Simulation summary

r2SCAN+rVV10 run on KAlSiAs2 (P6_3mc, No. 186) finished: atomic volume = 24 Å^3/atom
DFT-r2SCAN run on VCr2B4 (Immm) finished: atomic volume = 8 Å^3/atom
DFT-r2SCAN run on manganese(VI) oxide (Ama2, No. 40) finished: atomic volume = 14 Å^3/atom
DFT-r2SCAN run on Fe2Ti3N3 (I4/mmm) finished: atomic volume = 10 Å^3/atom
r2SCANh run on V2O5 (Pnma) finished: atomic volume = 13 Å^3/atom; vs lab value: V2O5 (Pmmn): volume 12.65 Å³/atom (diffraction)
r2SCAN+rVV10 run on Cs2SrSnI6 (P2_1/c, No. 14) finished: atomic volume = 45 Å^3/atom
DFT-r2SCAN run on CaZnSnN2 (R-3m, No. 166) finished: atomic volume = 15 Å^3/atom
r2SCAN+rVV10 run on Fe2NbSb (Pmn2_1, No. 31), non-spin-polarized finished: atomic volume = 14 Å^3/atom
DFT-r2SCAN run on Mg4In14Sb17 (Cm, No. 8) finished: atomic volume = 34 Å^3/atom
DFT-r2SCAN run on Ca2NiAg (Imma, No. 74) finished: atomic volume = 24 Å^3/atom
r2SCAN+rVV10 run on copper diselenide (P1, No. 1) finished: atomic volume = 23 Å^3/atom; vs lab value: CuSe2 (Pnnm): volume 19.43 Å³/atom (diffraction)
DFT-r2SCAN run on HoNiPb5 (Cmcm) finished: atomic volume = 27 Å^3/atom
DFT-r2SCAN run on SnGe (C2/m) finished: atomic volume = 29 Å^3/atom
DFT-r2SCAN run on SrCo2NbN3 (Cmmm, No. 65) finished: atomic volume = 15 Å^3/atom
DFT-r2SCAN run on La2Cr2B3 (P-3m1) finished: atomic volume = 18 Å^3/atom
r2SCAN+rVV10 run on YCu5S4 (P2/m, No. 10) finished: atomic volume = 17 Å^3/atom